DFT results

tetragonal ThBeSbN in P4/nmm / r²SCAN / theoretical least direct gap: 0.58 eV
2H-WSe2 in P63/mmc / HSE06 / theoretical least direct gap: 2.05 eV; vs experiment: smallest direct gap = 1.78 eV (2H, single crystal, 117 K, A exciton series limit, n = 2 to 5, thickness above 200 nm, exciton absorption series)
CaCdSnP2 in R-3m / r²SCAN / theoretical least direct gap: 0.30 eV
orthorhombic Be2Ge3O8 in Pmn21 / HSE06 / theoretical least direct gap: 3.96 eV
trigonal ZnGaNOF6 in P3 / HSE06+D3 / theoretical least direct gap: 5.08 eV / density: 3.40 g/cm³ / energy above competing phases: 11 meV/atom
orthorhombic PtSnSe in Pbca / HSE06 / theoretical least direct gap: 0.61 eV
Ac2O2S in P-3m1 / HSE06 / theoretical least direct gap: 4.23 eV
monoclinic actinium sesquioxide in C2/m / HSE06 / theoretical least direct gap: 4.78 eV
Se3S in P3121 / HSEsol / theoretical least direct gap: 2.41 eV / density: 4.19 g/cm³ / energy above competing phases: 29 meV/atom
MgSb2 in I4122 / HSE06 / theoretical least direct gap: 1.30 eV
trigonal ceric molybdate in P-3m1 / HSE06 / theoretical least direct gap: 3.69 eV
monoclinic Tl2In10Sn3Te19 in C2 / HSE06 / theoretical least direct gap: 1.53 eV
trigonal Pt2SnS6 in P-3m1 / r²SCAN+rVV10 / theoretical least direct gap: 1.38 eV
orthorhombic diantimony triselenide in Pnma / HSE06+D3 / theoretical least direct gap: 1.36 eV / density: 6.22 g/cm³ / energy above competing phases: -53 meV/atom; vs experiment: smallest direct gap = 1.22 eV, density = 5.8 g/cm³ (orthorhombic)
SrLaTaVO6 in Pc / r²SCAN+U / theoretical least direct gap: 1.68 eV / theoretical band gap with spin-orbit coupling: 1.43 eV
orthorhombic magnesium silicon nitride in Pna21 / HSE06 / theoretical least direct gap: 5.98 eV; vs experiment: MgSiN2 (Pna21): smallest direct gap = 6.35 eV (film, optical transmittance)
trigonal Si4C4O in P-3m1 / HSE06 / theoretical least direct gap: 4.12 eV
monoclinic iron monoxide in C2/m / HSE06 / theoretical least direct gap: 1.72 eV
orthorhombic PtPS in Pbcn / rev-vdW-DF2 / theoretical least direct gap: 1.58 eV
monoclinic RbGa3S5 in P21/c / HSE06 / theoretical least direct gap: 3.96 eV
Na2SeO4 in Fddd / HSE06 / theoretical least direct gap: 5.77 eV
cubic K2TlBi in Fm-3m / HSE06 / theoretical least direct gap: 0.89 eV
trigonal GaGe2SbTe6 in P-31c / HSE06 / theoretical least direct gap: 1.17 eV
half-Heusler LuPtSb in F-43m / HSE06 / theoretical least direct gap: 0.42 eV